Simulation summary

At the hybrid DFT (HSE06) level, HoVO4 (I41/a) shows a volume of 11.6 Å³ per atom. When HoVO4 (I41/amd) is measured, the volume is 13.30 Å³/atom (diffraction).
According to DFT (r2SCAN), Pt2Si3 (P21/c) has a volume of 16.0 Å³ per atom.